DFT results

With r2SCAN-L, we obtain for Ta substituting for Pb in galena (PbS) in Fm-3m, cubic (substitution level 1/16) (remark: doubtful: the moment doesn't fit the electron count, so bands are partly filled on this k-mesh) a net spin moment of the cell of 1.266 μB and a largest spin moment on one atom of 0.844 μB.
Calculations on the (010) surface of MgIrP in P21/c (7.7 Å film) with PET-MAD-S 1.6 (machine-learned potential) yield a surface energy of 1.48 J/m².
Calculations on orthorhombic V9Cu(0 1 0) in Cmmm, orthorhombic (t_film = 7.9 Å) with vdW-DF3-opt2 yield a density of states within about 0.2 eV of the Fermi level of 1.344 states/eV per atom.
With HSE06, we obtain for tetragonal Cr6N2AsP in I-42m, tetragonal a net magnetic moment of 0.75 μB per atom.
With r2SCAN, we obtain for monoclinic Co3Se4O10Cl2 in C2/m, monoclinic a lattice constant a of 7.241 Å, a lattice constant b of 13.96 Å and a lattice constant c of 5.864 Å.
Calculations on tetragonal CeTiGe in I4/mmm, tetragonal with PBEsol yield a lattice constant a of 3.983 Å, a lattice constant c of 15.75 Å, a density of 6.927 g/cm³, a mean distance to the nearest neighbour of 2.798 Å and a shortest distance between two atoms of 2.704 Å. When CeTiGe (I4/mmm) is measured, a = 4.149, c = 15.909 Å (polycrystal, X-ray powder diffraction).
With PET-OMat-S (machine-learned potential), we obtain for Al substituting for Sn in rhombohedral SnZrCl6 in R-3, rhombohedral (substitution level 1/4) a substitution energy of -0.94 eV.
Calculations on rhombohedral MnCo4Te6 in R-3, rhombohedral with PBEsol (remark: not the ground state) yield a density of 8.588 g/cm³, a mean distance to the nearest neighbour of 2.547 Å, a lattice constant a of 6.706 Å, a lattice constant c of 15.73 Å, a mean distance from Co to its 7 nearest neighbours of 2.591 Å and a mean distance from Mn to its 7 nearest neighbours of 2.618 Å.
Calculations on a neutral vacant Al site (next to 6 Al, 2 Au and 6 Pd) in monoclinic Pd5AuAl6 in P2/m, monoclinic (24 atoms per supercell) with MS-PBEl yield a density of states within about 0.4 eV of the Fermi level of 0.322 states/eV per atom.
Calculations on C substituting for Si in beta-MoSi2 in P6222 (1 in 18) with HSE06 yield a calculated widest gap near the Fermi level of 0.420 eV and a calculated gap between filled and empty levels of 0.420 eV.
Calculations on rhombohedral W2O3 in R-3c, rhombohedral with PBEsol yield a formation energy of -1.64 eV per atom.
With r2SCAN+SOC, we obtain for hexagonal TiAuAl in P-6m2, hexagonal a density of states within about 0.2 eV of the Fermi level of 0.699 states/eV per atom and a mean Fermi velocity of 3.356 10⁵ m/s.